| crystal | space group | case | method | remark | result | measured |
|---|---|---|---|---|---|---|
| Sc₄Ta₂O₁₁ | P-1, #2 | - | DFT (r2SCAN) | - | ΔEf -3.6 eV per atom | - |
| Be₄Zn₂Se₅Te | P3m1, #156 | - | DFT-PBEsol | - | calculated bandgap energy 1.9 eV | - |
| Sr₂Pt₄Ga₃Al | P-4m2, #115 | +1% axial strain in the [001] direction | DFT-PBEsol | - | density of states N(E) averaged over approximately EF ± 0.2 eV 0.469 states/eV per atom; E(ε) − E(0) 0.446 meV atom⁻¹; tension-positive uniaxial stress 0.828 GPa | - |
| Co₃PdNi₂ | P3m1, #156 | - | DFT-PBEsol | - | V/N 11 Å³ per atom | - |
| Ta₅Cr₄Mo | P4/mmm, #123 | constrained to the Ta₅W₄Mo lattice | hybrid DFT (HSE06) | - | calculated bandgap energy 0.0 eV | - |
| LiMg2AlSe4 | I-4 | - | DFT-PBEsol | - | bulk modulus B0 44 GPa | - |
| Ti₂Sn | P6₃/mmc, #194 | - | DFT-PBEsol | - | elastic tensor component C44 54.30 GPa; ν_VRH 0.280; polycrystalline longitudinal elastic wave velocity vl 5.620 km/s; vt (polycrystal) 3.108 km/s; θD from elastic constants 395.7 K | - |
| Al₃PAs₂ | I-4m2, #119 | - | LAK | - | ΔEf -0.6 eV per atom | - |
| La₃BiSe₂ | P-3m1, #164 | - | DFT (r2SCAN) | - | ΔEf -1.9 eV per atom | - |
| LuNiSi₂ | Cmcm, #63 | - | DFT-PBEsol | - | density of states N(E) averaged over approximately EF ± 0.2 eV 0.553 states/eV per atom | - |
| NbV₂Se₄Te₂ | P3m1, #156 | - | TM | doubtful: it includes the strain energy of another functional's geometry | ΔEf -0.6 eV per atom | - |
| Ir₂NbGe₂ | I4/mmm, #139 | - | DFT-PBEsol | - | density of states N(E) averaged over approximately EF ± 0.2 eV 0.478 states/eV per atom; elastic tensor component C11 303.1 GPa; elastic tensor component C12 170.1 GPa; elastic tensor component C13 156.0 GPa; elastic tensor component C33 351.2 GPa; elastic tensor component C44 -0.44 GPa | - |
| Co2AgPd | P21/m | on the lattice of Co2NiPd | EV93 | - | net magnetization 0.9 Bohr magnetons per atom | - |
| TiMo₄Ge₃ | I4/mmm, #139 | - | DFT-PBEsol | - | ΔEf -0.1 eV per atom | - |
| AgCu | P4/mmm | +2% uniaxial strain along [100] | DFT (r2SCAN) | - | calculated bandgap energy 0.0 eV | - |
| Sc₂RuNi | Fm-3m, #225 | - | DFT (r2SCAN) | - | density of states N(E) averaged over approximately EF ± 0.2 eV 0.409 states/eV per atom; mean magnitude of the group velocity on the Fermi surface 4.513 10⁵ m/s | - |
| WO3 | P-421m | - | mBJ | doubtful | hole conductivity effective mass (directional harmonic mean) 1.690 m_e | - |
| Ni₄Cu₃ | I4/mmm, #139 | under biaxial strain of +1.5% in the (001) plane, other dimensions fixed | DFT (r2SCAN) | - | net magnetization 0.4 Bohr magnetons per atom | - |
| CsNa₄LiBi₂ | P3m1, #156 | - | MACE-MPA-0 (machine-learned potential) | - | V/N 37 Å³ per atom | - |
| ZrTiSe₂Te₂ | P-3m1, #164 | - | r²SCAN+D3(BJ) | - | density of states N(E) averaged over approximately EF ± 0.2 eV 0.259 states/eV per atom | - |
| CdPtSn | F-43m, #216 | - | hybrid DFT (HSE06) | - | bulk modulus B0 106 GPa | - |
| SnTiSe₄ | P-42c, #112 | P = 1.5 GPa | OFR2 | - | density of states N(E) averaged over approximately EF ± 0.4 eV 0.213 states/eV per atom | - |
| C₆H₁₀O₃ | P3₂, #145 | P = 6 GPa | SCAN+rVV10 | - | V/N 7 Å³ per atom | C6H10O3 (P32) at ambient pressure: volume 8.81 Å³/atom (180 K, diffraction) |
| ReCu₂Zn | P4/mmm, #123 | - | DFT-PBEsol | - | ΔEf 0.1 eV per atom | - |
| MnGe3S2Te2 | R-3m | - | hybrid DFT (HSE06) | - | highest spin magnetic moment among all atomic sites 4.532 μB | - |
| RuCo₄Al₅ | Cmmm, #65 | - | DFT (LDA) | - | density of states N(E) averaged over approximately EF ± 0.2 eV 0.299 states/eV per atom | - |
| W₂Pt₃ | I4/mmm, #139 | constrained to the V₂Pt₃ lattice | SCAN | - | density of states N(E) averaged over approximately EF ± 0.2 eV 0.715 states/eV per atom | - |
| TiMnPd6 | P4/mmm | at 10 GPa | hybrid DFT (HSE06) | - | elastic tensor component C13 191.9 GPa; elastic tensor component C33 254.9 GPa; elastic tensor component C44 116.0 GPa; highest spin magnetic moment among all atomic sites 4.437 μB; ν_VRH 0.351; polycrystalline longitudinal elastic wave velocity vl 5.318 km/s | - |
| C₁₄H₄S₁₂ | P-1, #2 | +1% axial strain in the [010] direction | HSE06+D3 | - | unit-cell edge length a 6.321 Å; lattice parameter b 6.594 Å; length of lattice vector c 12.22 Å; density 1.895 g/cm^3; average nearest-neighbor distance ⟨dNN⟩ 1.432 Å; min. C–1NN distance 1.084 Å | - |
| Mg₃Al₂P₄ | C2/c, #15 | P = 3 GPa | hybrid DFT (HSE06) | - | calculated bandgap energy 1.9 eV | - |
| PtCu₆Al₇ | P2/m, #10 | - | MS-B86bl | - | density of states N(E) averaged over approximately EF ± 0.4 eV 0.258 states/eV per atom | - |
| MoSn₂ | Fddd, #70 | - | hybrid DFT (HSE06) | - | ΔEf 0.0 eV per atom | - |